Simulation summary

With revPBE, we obtain for SnGaCuAg5 (space group Pmm2) a heat of formation of 0.02 eV/atom. Calculations on SnCuTeSe (space group R3m) with DFT (PBE) yield an average DOS within approximately ±0.2 eV of the Fermi level of 0.398 states/eV per atom and a mean Fermi speed of 6.986 10⁵ m/s. With PET-OMat-S (machine-learned potential), we obtain for Al3Ag2Co2 (space group Cm) (-1% [001] uniaxial strain) an elastic strain energy of 0.409 meV/atom and a tension-positive uniaxial stress of -0.854 GPa. Calculations on delta′-Ti2N ((001) in-plane biaxial strain of +3%) with r2SCAN meta-GGA yield a D(E_F) of 0.512 states/eV per atom, an elastic strain energy of 30.05 meV/atom and a mean biaxial stress (tension positive) of 11.87 GPa. Calculations on ZrSiO4 (space group F-43m) with DFT (PBEsol) (remark: without LO-TO splitting) yield an ω_max(Γ) of 1049 1/cm. Measurements on ZrSiO4 (zircon, tetragonal, I41/amd) find a highest zone-centre phonon of 1008 cm⁻¹ (Raman spectroscopy). Calculations on BiAgO2 (space group P4mm) (at 1.5 gigapascals) with r2SCAN meta-GGA yield a calculated lowest direct band-gap energy E_dir of 0.962 eV. Calculations on Cd3MgS4 (space group R3m) with DFT (PBE) yield a m_e* of 0.17 m0. Calculations on AlCd (space group R-3m) with AM05 yield an average DOS within approximately ±0.2 eV of the Fermi level of 0.343 states/eV per atom and a mean Fermi speed of 14.35 10⁵ m/s. Calculations on Rb2Ni3GeF12 (space group R-3m) with PBE+U yield a largest atomic spin magnetic moment of 1.840 Bohr magnetons. With DFT (PBE), we obtain for TaY3O7 (space group Cmcm) ((001) in-plane biaxial strain of -2%) a volume per atom of 13.1 Å³/atom. In experiments on unstrained TaY3O7 (C2221), the volume is 13.17 Å³/atom (diffraction). With DFT (PBE), we obtain for HfVO4 (space group P21) (spins alternating (010) planes) a largest atomic spin magnetic moment of 0.712 Bohr magnetons and a total energy referenced to the ferromagnetically initialised calculation of 66.13 meV per V atom. Calculations on WMoSSe3 (space group P3m1) (+2% biaxial strain in the (0001) plane) with GW (G0W0@PBE) yield a calculated VBM–CBM gap of 1.11 eV.